Computed values

BiSe2 (space group C2/m), -3.6% uniaxial strain along [010] / HSE06+D3 / average volume per atom: 27.3 Å³/atom
InWN3 (space group Pmc21), +1% biaxial strain in the (001) plane / PBEsol / average volume per atom: 12.4 Å³/atom
Sr2SiGeH12 (space group R-3m) / HSE06 / average volume per atom: 10.1 Å³/atom
Nb3SnC (space group Cmcm), +3% biaxial strain in the (100) plane / PET-OMat-S (machine-learned potential) / average volume per atom: 16.8 Å³/atom
LaFCl2 (space group R3m) / rev-vdW-DF2 / average volume per atom: 24.0 Å³/atom
Hf4Co2Cu (space group R-3m) / PBEsol / average volume per atom: 16.9 Å³/atom
EuCo4P3 (space group P4/mmm), +1% biaxial strain in the (001) plane / SevenNet-l3i5 (machine-learned potential) / average volume per atom: 14.1 Å³/atom
InCuSSe (space group C2/m) / r2SCAN / average volume per atom: 21.8 Å³/atom
In2Ga3Al3As8 (space group P3m1), P3m1 ordering, 0% unlike pairs / HSE06 / average volume per atom: 24.2 Å³/atom
RhCo6Pd (space group P-6m2) / PET-OMat-S (machine-learned potential) / average volume per atom: 11.9 Å³/atom
RuVO3 (space group R-3) / SevenNet-0 (machine-learned potential) / average volume per atom: 10.8 Å³/atom
WHfS2Te2 (space group P-3m1), under an applied pressure of 4.5 GPa / rev-vdW-DF2 / average volume per atom: 20.6 Å³/atom
C3I3P3 (space group R-3c), at 3 GPa / PET-OMat-S+D3(BJ) (machine-learned potential) / average volume per atom: 22.0 Å³/atom
CuInW2O8 (space group C2/c) / PBEsol / average volume per atom: 11.5 Å³/atom; vs lab value: volume = 11.68 Å³/atom (diffraction)
Sn2PtS3Se3 (space group P3m1) / rev-vdW-DF2 / average volume per atom: 22.9 Å³/atom
BaCa2Sn (space group Cmcm) / r2SCAN / average volume per atom: 40.0 Å³/atom
CaIrAu (space group Imma) / PBEsol / average volume per atom: 18.9 Å³/atom
Ga3Al5PAs7 (space group R3m), at 1.5 GPa / PET-OMat-S (machine-learned potential) / average volume per atom: 22.8 Å³/atom
CS2 (space group P4_2/mnm) / rVV10 / average volume per atom: 25.6 Å³/atom
V2PdAuS4 (space group P312), -0.5% [0001] uniaxial strain / PBEsol / average volume per atom: 15.7 Å³/atom
SnS2 (space group R-3m), under an applied pressure of 2 GPa / rev-vdW-DF2 / average volume per atom: 21.8 Å³/atom
Au3Al (space group Immm) / MACE-MPA-0 (machine-learned potential) (remark: doubtful: it relaxed to a cell whose proportions differ from the given one's by over 8%) / average volume per atom: 17.3 Å³/atom
Zr7Mo (space group P4/mmm) / HSE06 / average volume per atom: 22.3 Å³/atom
In2GaS (space group Cmcm) / PET-OMAD-S (machine-learned potential) / average volume per atom: 22.1 Å³/atom